Computed values

an estimate of Ce³⁺'s light (PBEsol ΔSCF and a learned potential's force constants, scaled to measurement) gives orthorhombic KGdF4 [Pnma, orthorhombic] an estimated energy of Ce³⁺'s 5d-4f emission of 4.07 eV.
DFT-r2SCAN gives Ba4Ag2SiSe [P4/mmm] a bulk modulus of 32 GPa.
DFT (LDA) predicts that the (0 1 2) monoclinic TaW2Co2NiB3 surface [P21/c, monoclinic] (NM calculation) has a surface energy of 3.88 J/m2.
r²SCAN+U gives the (10-14) rhombohedral CaVO2 surface [R-3m, rhombohedral] an ionization potential of 1.93 eV.
r²SCAN+rVV10 predicts that the (0001) trigonal Cs2Sc4S5 surface [P-3m1, trigonal] has a work function of 2.86 eV.
DFT-r2SCAN gives Be2C [Fm-3m] a density of 2.47 g/cm³ and a cohesive energy of 5.36 eV/atom. As measured, it has a density of 2.44 g/cm³ (ceramic, true specific gravity) and a cohesive energy of 5.12 eV per atom (cubic, atomization energy from thermochemical data at 298 K).
optB86b-vdW predicts that trigonal CsTiTa4Ru4Rh2Sb6 [P-3m1, trigonal] has a surface energy of the lowest termination of the easiest face of 0.46 J/m².
DFT-r2SCAN predicts that the (01-19) trigonal Pt2Ti13N12 surface [P-3m1, trigonal] has a surface energy of 1.47 J/m2.